antifluorite Na2Se [Fm-3m], -3% uniaxial strain along [001]
functional: GW (G0W0 from PBE)
computed smallest direct gap: 3.634 eV

B2NP [P3m1]
functional: PBE
hole mass (harmonic mean over directions): 0.325 m_e

CsCl-type MgAu
functional: LDA
elastic constant C44: 73.59 GPa
Drude plasma energy (mean over directions): 9.047 eV
resistivity times mean free path, ρλ (mean over directions): 8.635 10⁻¹⁶ Ω m²
Poisson's ratio (Hill average): 0.331
longitudinal speed of sound in a polycrystal: 3.893 km/s
transverse speed of sound in a polycrystal: 1.956 km/s

Hf3VN4 [P4/mmm]
functional: PBEsol
density of states within about 0.2 eV of the Fermi level: 0.486 states/eV per atom
spin polarisation near the Fermi level: 25.42 %
shear modulus (Hill average): 160.4 GPa
Young's modulus (Hill average): 407.1 GPa
elastic constant C11: 527.6 GPa
elastic constant C12: 260.1 GPa

NaGe3 [Pm-3m]
functional: PBEsol
longitudinal speed of sound in a polycrystal: 3.906 km/s
transverse speed of sound in a polycrystal: 1.878 km/s
elastic Debye temperature: 236.0 K

NaCl-type scandium monosulfide, (111) plane strained biaxially by +1%
functional: r2SCAN
volume: 17.8 Å³ per atom
expt.: unstrained ScS (Fm-3m): volume = 17.23 Å³/atom (diffraction)

rock-salt sodium bromide [Fm-3m], at p = 6 GPa
functional: PET-OMAD-S (machine-learned potential)
shear modulus (Hill average): 19.79 GPa
Young's modulus (Hill average): 52.52 GPa
elastic constant C11: 110.1 GPa
elastic constant C12: 20.87 GPa
elastic constant C44: 10.67 GPa
Poisson's ratio (Hill average): 0.327
expt.: NaBr (Fm-3m) at ambient pressure: Young's modulus = 29 GPa; NaBr (NaCl type, Fm-3m) at ambient pressure: C44 = 9.9 GPa (single crystal, 298 K); NaBr (cubic, Fm-3m) at ambient pressure: C11 = 39.7 GPa (single crystal, 300 K), Poisson's ratio = 0.26 (293 K, polycrystal average from single-crystal data); NaBr (rock salt, Fm-3m) at ambient pressure: shear modulus = 11.71 GPa (300 K, Hill average of single-crystal elastic constants, ultrasonic pulse); NaBr (rock-salt, Fm-3m) at ambient pressure: C12 = 9.7 GPa (single crystal, 293 K)

WVN2 [P-6m2], in the TaVN2 lattice
functional: PBEsol
mean distance to the nearest neighbour: 2.130 Å
mean distance from the W site to its 6 nearest neighbours: 2.158 Å